First-principles data

PBE run on NaBiF6 in R-3 finished: B0 = 5 GPa
PBE run on EuPtBi in Pnma finished: formation energy from the elements = -0.83 eV per atom
r2SCAN run on SrGeV2O8 in C2/m finished: V/N = 13.7 Å³/atom
r2SCAN run on Zn2Fe(CN)6 in P-31m finished: calculated density = 2.99 g/cc, decomposition energy (negative if stable) = 242 meV per atom, cohesive energy = 5.33 eV per atom [observed: Zn2Fe(CN)6 (phase not stated): density = 1.85 g/cm³ (powder, 298 K)]
r2SCAN+rVV10 run on SnBr₂ in Pbcn, No. 60 finished: net magnetization = 0.00 μB/atom
HSEsol run on Na₂SnTe₂ in P-3m1, No. 164 finished: calculated band gap = 1.25 eV
HSE06 run on NaCrSe2 in R-3m finished: calculated lowest direct bandgap = 2.07 eV
r2SCAN run on LiSrAs in Pnma, No. 62 finished: V/N = 23.2 Å³/atom [observed: volume = 23.13 Å³/atom (295 K, diffraction)]
PBE run on BaSr2Mg3Ge3 in P21/m finished: formation energy from the elements = -0.54 eV per atom
r2SCAN run on Cs₂FeAuF₆ in Fm-3m, No. 225 finished: magnetisation μ_0M computed with the r²SCAN functional = 0.00 T
r2SCAN run on KNbWO₆ in P2, No. 3 finished: formation energy from the elements = -2.60 eV per atom
r2SCAN+rVV10 run on YBr in R-3m, No. 166 finished: formation energy from the elements = -1.46 eV per atom
PBE run on Nb3Ni4Sb4 in P-43m finished: net magnetization = 0.00 μB/atom
HSE06 run on RbOH·H₂O in Cmc2₁, No. 36 finished: calculated lowest direct bandgap = 6.34 eV
r2SCANh run on Na₃GaTiO₅ in Pna2₁, No. 33 finished: formation energy from the elements = -2.41 eV per atom
PBEsol+DMFT at 600 K, paramagnetic run on Ba2CoMnO6 in P2/c finished: largest instantaneous local magnetic moment along one axis from DMFT = 3.09 Bohr magnetons, largest PM-state long-lived site magnetic moment along one axis calculated with DMFT = 2.9 Bohr magnetons, paramagnetic bandgap Eg calculated with DMFT = 0.0 eV